Fe7CuC2 (P4/mmm), -1% equibiaxial strain in (001) by PBE => N(EF) 0.531 states/eV per atom, spin polarization near the Fermi level -26.80 %, largest on-site spin moment 2.906 μB
Al2PdRu (P4/mmm) by PBEsol => N(EF) 0.201 states/eV per atom, average Fermi velocity 7.701 10⁵ m/s
TiSiS2 (Pmm2) by LDA => N(EF) 0.171 states/eV per atom, average Fermi velocity 4.064 10⁵ m/s
ZnNiLa2S6 (R-3) by LDA => N(EF) 0.457 states/eV per atom
Co2Cu2InAl (P-6m2) by LDA (VWN) => N(EF) 0.646 states/eV per atom, spin polarization near the Fermi level -33.23 %, largest on-site spin moment 0.931 μB
1T-CoTe2 by rev-vdW-DF2 => N(EF) 0.497 states/eV per atom, average Fermi velocity 5.840 10⁵ m/s, ΔE relative to Pnnm -22.58 meV per atom
Ga2Ca (P6/mmm), P-3m1 starting geometry by PBE => N(EF) 0.460 states/eV per atom, average Fermi velocity 6.971 10⁵ m/s
AlBSb2 (P-6m2) by r²SCAN+rVV10 => N(EF) 0.157 states/eV per atom, average Fermi velocity 3.136 10⁵ m/s
TbAs (Fm-3m), -2.25% equibiaxial strain in (001) by PBE => N(EF) 0.457 states/eV per atom, average Fermi velocity 1.668 10⁵ m/s, spin polarization near the Fermi level -71.72 %, largest on-site spin moment 5.896 μB; vs experimental value: unstrained TbAs (Fm-3m): ordered moment = 7.7 μB (powder, for Tb, neutron diffraction)
Re2VAl (F-43m) by PBEsol => N(EF) 0.942 states/eV per atom, average Fermi velocity 3.722 10⁵ m/s
ordered GaSbSe0.5STe1.5, two-dimensional crystal by PBEsol (remark: doubtful) => N(EF) 0.407 states/eV per atom
SnPb2Hg (Cm) by PBE => N(EF) 0.495 states/eV per atom, average Fermi velocity 10.38 10⁵ m/s
NbTiSr2O6 (P4/mmm) by PBE => N(EF) 0.210 states/eV per atom
TiGe2 (Immm) by PBEsol => N(EF) 0.602 states/eV per atom, average Fermi velocity 5.575 10⁵ m/s
simple cubic Bi (Pm-3m) by TPSS => N(EF) 0.567 states/eV per atom, average Fermi velocity 16.81 10⁵ m/s, G_VRH 16.86 GPa, Young's modulus E in the Hill approximation 45.46 GPa, elastic stiffness constant C11 132.4 GPa, elastic stiffness constant C12 8.73 GPa; vs experimental value: Bi (R-3m): Young's modulus = 31.9 GPa (293 K); Bi (rhombohedral, R-3m): shear modulus = 12.411 GPa
In2CO (P3m1) by LDA => N(EF) 0.188 states/eV per atom, average Fermi velocity 4.686 10⁵ m/s
NiS (Fm-3m) by WC => N(EF) 0.646 states/eV per atom, average Fermi velocity 6.989 10⁵ m/s
cubic NbN by AM05 => N(EF) 0.434 states/eV per atom, average Fermi velocity 8.923 10⁵ m/s, ΔE relative to P63/mmc 167.6 meV per atom
Ag by PBEsol => N(EF) 0.264 states/eV per atom, average Fermi velocity 14.22 10⁵ m/s, G_VRH 35.03 GPa, Young's modulus E in the Hill approximation 95.71 GPa, elastic stiffness constant C11 143.9 GPa, elastic stiffness constant C12 106.7 GPa; vs experimental value: shear modulus = 30 GPa (fcc), Young's modulus = 78 GPa (approximate), C11 = 120 GPa (fcc, single crystal, 298 K), C12 = 93.4 GPa (fcc, 298 K)
cubic RuSrO3 (Pm-3m), pressurized to 5 GPa by PBEsol => N(EF) 0.649 states/eV per atom, spin polarization near the Fermi level 8.44 %, largest on-site spin moment 0.698 μB, relative enthalpy ΔH vs. the Cmcm polymorph -4.450 meV per atom; vs experimental value: RuSrO3 (perovskite, Pnma) at ambient pressure: ordered moment = 1.4 μB (for Ru, neutron diffraction)
VTiSi2 (Cmmm) by PBE => N(EF) 0.656 states/eV per atom
SnFe4Ti2C (P4/mmm), pressurized to 2.5 GPa by PBEsol => N(EF) 0.196 states/eV per atom
PbSiGe2 (P3m1), applied [11-20]–[1-100] shear of +2.4% by PBEsol => N(EF) 0.143 states/eV per atom, energy relative to the unstrained structure 1.330 meV per atom, shear stress component 0.705 GPa
InSb (Immm) by PBE => N(EF) 0.422 states/eV per atom, average Fermi velocity 11.56 10⁵ m/s, energy relative to zinc blende 128.8 meV per atom
Sn4CuAu3 (P-3m1), +1% biaxial strain in the (0001) plane by AM05 => N(EF) 0.337 states/eV per atom, energy relative to the unstrained structure 2.098 meV per atom, mean in-plane stress (negative in compression) 1.493 GPa
CoNiSi (F-43m) by vdW-DF-cx => N(EF) 1.614 states/eV per atom, average Fermi velocity 1.754 10⁵ m/s, spin polarization near the Fermi level -62.91 %, largest on-site spin moment 0.978 μB
Ga2NiRu (P4/mmm) by LDA => N(EF) 0.351 states/eV per atom, average Fermi velocity 5.492 10⁵ m/s, G_VRH 87.23 GPa, Young's modulus E in the Hill approximation 230.8 GPa, elastic stiffness constant C11 301.1 GPa, elastic stiffness constant C12 179.8 GPa
cubic NbSrO3 by SCAN => N(EF) 0.237 states/eV per atom
Hg2AgAu (Pmm2), -2.25% equibiaxial strain in (001) by PBE => N(EF) 0.321 states/eV per atom
Ta2MoLi (Fm-3m) by PBEsol => N(EF) 0.834 states/eV per atom, G_VRH 41.27 GPa, Young's modulus E in the Hill approximation 114.7 GPa, elastic stiffness constant C11 229.7 GPa, elastic stiffness constant C12 144.8 GPa, elastic stiffness constant C44 40.51 GPa
ZrTiH4 (C2/m), -3% biaxial strain in the (001) plane, other dimensions held by PBE => N(EF) 0.288 states/eV per atom, energy relative to the unstrained structure 14.85 meV per atom, mean in-plane stress (negative in compression) -9.763 GPa
TiTa (Cmmm) by r2SCAN => N(EF) 1.678 states/eV per atom, average Fermi velocity 3.675 10⁵ m/s, ΔE relative to P3m1 -84.62 meV per atom